HSE06 run on GaAlO3 (P2/c) finished: theoretical smallest direct gap = 6.20 eV, crystallographic density D_x = 5.31 g/cm^3, energy relative to competing phases = 27 meV/atom [observed: GaAlO3 (alloy, R-3c): band gap = 6.45 eV (film, XPS energy-loss onset)]
HSE06 run on BaNiO2 (Pnma) finished: theoretical smallest direct gap = 3.24 eV, theoretical band gap including spin-orbit coupling = 3.16 eV
HSE06 run on NaMgSnPS (P63mc) finished: theoretical smallest direct gap = 2.16 eV
HSE06 run on Cr2ZrO8 (Pmn21) finished: theoretical smallest direct gap = 3.70 eV
HSE06 run on LuIn3O6 (Ia-3) finished: theoretical smallest direct gap = 3.25 eV, theoretical band gap including spin-orbit coupling = 3.19 eV, crystallographic density D_x = 7.66 g/cm^3, energy relative to competing phases = 31 meV/atom
HSE06 run on Ca6Ag2SnTe3 (C2/m) finished: theoretical smallest direct gap = 0.48 eV, theoretical band gap including spin-orbit coupling = 0.20 eV
HSE06 run on Ag2SiTe3 (Cmc21) finished: theoretical smallest direct gap = 1.36 eV, theoretical band gap including spin-orbit coupling = 1.14 eV, crystallographic density D_x = 5.66 g/cm^3, energy relative to competing phases = 1 meV/atom
HSEsol run on Mg2Pt2SnO6(OH)4 (R-3) finished: theoretical smallest direct gap = 4.03 eV, crystallographic density D_x = 4.58 g/cm^3, energy relative to competing phases = 103 meV/atom